1. CdO₂S₂Zn₃ [C2]: PBEsol bulk modulus B 99 GPa
2. chalcopyrite BeGeN₂: PET-OMat-S (machine-learned potential) bulk modulus B 190 GPa
3. Al₃AsIn₂P₄ [Imm2]: PET-OMat-S+D3(BJ) (machine-learned potential) bulk modulus B 75 GPa
4. Ru₃Ti₄W [P4/mmm]: PBEsol bulk modulus B 226 GPa
5. AlBaInSe₂Te₂ [Ama2]: PBEsol bulk modulus B 24 GPa
6. Al₃IrNiRu [P3m1]: PET-OMat-S (machine-learned potential) bulk modulus B 193 GPa
7. GePSbZn [Cc]: PBEsol bulk modulus B 66 GPa
8. RbCsIn2Se4 [P-6m2]: PET-OMAD-S (machine-learned potential) bulk modulus B 38 GPa
9. IrO₄Rb₄ [C2/m]: MACE-MPA-0 (machine-learned potential) bulk modulus B 26 GPa
10. Co6SiGe [Fm-3m]: PET-OMat-S (machine-learned potential) bulk modulus B 163 GPa
11. ordered W₀.₂₅Mo₀.₇₅N [Pmm2]: MACE-MPA-0 (machine-learned potential) bulk modulus B 426 GPa
12. B2 YZn [Pm-3m]: PET-OMAD-S (machine-learned potential) bulk modulus B 59 GPa; vs experimental value: bulk modulus 64.2 GPa (single crystal, from single-crystal elastic constants)
13. Zn3Sn3Sb4P2 [Cm]: MACE-MPA-0 (machine-learned potential) bulk modulus B 46 GPa
14. LiHfPtGa [F-43m]: PET-OMAD-S (machine-learned potential) bulk modulus B 140 GPa
15. CuRuSi₂Sr [I4̄m2]: PET-OMat-S (machine-learned potential) bulk modulus B 78 GPa
16. Cs3KAu2AsP [Pm]: PET-MAD-S 1.6 (machine-learned potential) bulk modulus B 19 GPa
17. In₃Mg₂Rh [R3̄m]: PBEsol bulk modulus B 75 GPa
18. BiNa₂SbSe₄ [P2/m]: MACE-MPA-0 (machine-learned potential) bulk modulus B 33 GPa
19. CHfNTi₃ [Amm2]: PBEsol bulk modulus B 204 GPa
20. ordered WSe₁.₅Te₀.₅ [P6̄m2]: HSE06+D3(BJ) bulk modulus B 70 GPa
21. Ag₃Ba₂Ga [Pmm2]: MACE-MPA-0 (machine-learned potential) bulk modulus B 28 GPa
22. LaNRh₂Si₂ [I4/mmm]: HSE06 bulk modulus B 183 GPa
23. Sr4La2AlInO2 [I4/mmm]: HSE06 bulk modulus B 52 GPa
24. HfPbGe2O8 [P2/m]: PET-OMat-S (machine-learned potential) bulk modulus B 175 GPa
25. Ag₂NiY₃ [P4/mmm]: MACE-MPA-0 (machine-learned potential) bulk modulus B 67 GPa
26. Hg₆SSeTe₄ [P3m1]: Stillinger-Weber (force field) bulk modulus B 47 GPa
27. MoNbP₃Ti [R3]: PBEsol bulk modulus B 194 GPa
28. Ba₄LiZn [P4/mmm]: PBEsol bulk modulus B 12 GPa
29. CoRh7 [Fm-3m]: HSE06 (remark: not the ground state) bulk modulus B 262 GPa
30. O₆Sb₂SnSr [R3]: r2SCAN (remark: doubtful) bulk modulus B 61 GPa
31. AgHfTi [P4/nmm]: MACE-MPA-0 (machine-learned potential) bulk modulus B 110 GPa
32. AgRhS2 [R-3m]: SOGGA bulk modulus B 107 GPa